Measurements on unstrained RhZr (phase not stated) find a band gap of 0 eV (a metal, no gap). With HSE12s, we obtain for RhZr [#62] (keeping the ZrAl lattice) a calculated band gap of 0.00 eV.
With HISS, we obtain for TiMoGe4 [Cmmm] a calculated band gap of 0.00 eV.
With DFT-PBEsol, we obtain for GaPtSr [#194] a calculated band gap of 0.00 eV.
When Co3LuB2 (P6/mmm) is measured, the band gap is 0 eV (a metal, no gap). Calculations on Co<sub>3</sub>LuB<sub>2</sub> [#191] with DFT (LDA) yield a calculated band gap of 0.00 eV.
Calculations on Al<sub>2</sub>Ru<sub>7</sub> [#164] with DFT-HSE06 yield a calculated band gap of 0.00 eV.
Calculations on Au<sub>6</sub>Nb<sub>2</sub>Ta [#166] with BEEF-vdW yield a calculated band gap of 0.00 eV.
Calculations on CdCaPH [#186] with GW (G0W0@HSE06) yield a calculated band gap of 2.44 eV.
Calculations on InBPSb [#160] with vdW-DF3-opt2 yield a calculated band gap of 0.00 eV.
With DFT-HSE06, we obtain for WMoZr<sub>2</sub>Ge<sub>4</sub>Si<sub>4</sub> [#21] a calculated band gap of 0.00 eV.
With DD-r²SCANH, we obtain for Ba2YK5S6 [C2/m] a calculated band gap of 3.19 eV.
With DFT-HSE06, we obtain for ScInAg<sub>2</sub>Se<sub>3</sub>S [#1] a calculated band gap of 2.20 eV.
Calculations on PbAuCsTe<sub>2</sub> [#67] with DFT-HSE06 yield a calculated band gap of 1.00 eV.
With DFT-HSE06, we obtain for LiCuAl2S4 [I-4] a calculated band gap of 3.62 eV.
Calculations on Ga<sub>3</sub>PtTa<sub>2</sub> [#166] (keeping the Ta<sub>2</sub>PtCu<sub>3</sub> lattice) with HISS yield a calculated band gap of 0.00 eV.
Calculations on Lu3AlC2F4 [Cm] with DFT-HSE06 yield a calculated band gap of 2.22 eV.
With DFT (LDA), we obtain for Ga<sub>4</sub>N<sub>3</sub>As [#25] a calculated band gap of 0.00 eV.
Calculations on ZrSe<sub>2</sub>I<sub>2</sub> [#12] with GW (G0W0@r²SCAN) yield a calculated band gap of 2.31 eV.
Calculations on Cu<sub>3</sub>AsSe<sub>3</sub>S [#160] with DFT-HSE06 yield a calculated band gap of 0.00 eV.
With DFT-HSE06, we obtain for In2AlGaSe4 [P1, triclinic] a calculated band gap of 1.20 eV.
With mBEEF, we obtain for SnZrHfSe<sub>6</sub> [#149] ((0001) plane strained biaxially by -0.5%) a calculated band gap of 0.36 eV.
Calculations on NiC<sub>2</sub>N<sub>2</sub>SeS [#8] (under uniaxial strain of +1.5% in the [010] direction) with DFT-HSE06 yield a calculated band gap of 2.38 eV.
With DFT (LDA), we obtain for Hf8Pd [I4/mmm] a calculated band gap of 0.00 eV.
Calculations on PbSn<sub>2</sub>Si<sub>5</sub> [#8] with revM06 yield a calculated band gap of 1.40 eV.
With DFT-r2SCAN, we obtain for BaSrCu3O5 [Amm2] (-3% biaxial strain in the (001) plane) a calculated band gap of 0.00 eV.
With r²SCAN+D3(BJ)-ATM, we obtain for AuPtRuV [#47] ((100) plane strained biaxially by +3%) (remark: doubtful) a calculated band gap of 0.00 eV.
Calculations on Na<sub>2</sub>RbP [#59] with TASK yield a calculated band gap of 1.99 eV.
Calculations on Ag<sub>2</sub>SeI<sub>4</sub> [#87] (keeping the Ag<sub>2</sub>TeI<sub>4</sub> lattice) with r²SCAN+D3(BJ)-ATM yield a calculated band gap of 1.58 eV.
When WLaN3 (R3c) is measured, the band gap is 1.2 eV (powder). With DFT-r2SCAN, we obtain for WLaN<sub>3</sub> [#63] a calculated band gap of 1.58 eV.
In experiments on AgAlO2 (Pna21), the band gap is 2.95 eV (powder). Calculations on AgAlO2 [Pna21] with DD-RSH-CAM yield a calculated band gap of 3.98 eV.
With DFT-PBEsol, we obtain for PtPd<sub>2</sub>Nb [#139] a calculated band gap of 0.00 eV.
Calculations on Al7P5As2 [R3m] with SCAN+rVV10 yield a calculated band gap of 1.52 eV.
With DFT-HSE06, we obtain for VAg<sub>2</sub>PO<sub>6</sub> [#12] ((010) plane strained biaxially by -1%) a calculated band gap of 3.18 eV.